crystal  space group  case  theory  remark  result  lab value
Mg4SeTe3  P3m1  -  WC  doubtful: it includes the strain energy of another functional's geometry  formation energy from the elements -0.9 eV atom⁻¹  -
MgGeO3 (magnesium metagermanate)  C2/m  -  r²SCAN+D3(BJ)  -  theoretical smallest valence-to-conduction band gap at the same k-point 3.385 eV  MgGeO3 (Pbca): optical gap 5.68 eV (polycrystal, 295 K, diffuse reflectance)
B20 CoGe  P213  -  LDA  -  cell volume per atom 12 Å^3/atom  -
NaGaSSe  -  two-dimensional (2D) nanosheet, on the lattice of InGaSSe  PBE  without LO-TO splitting  highest phonon wavenumber at q = 0 (without LO–TO splitting) 218 cm⁻¹  -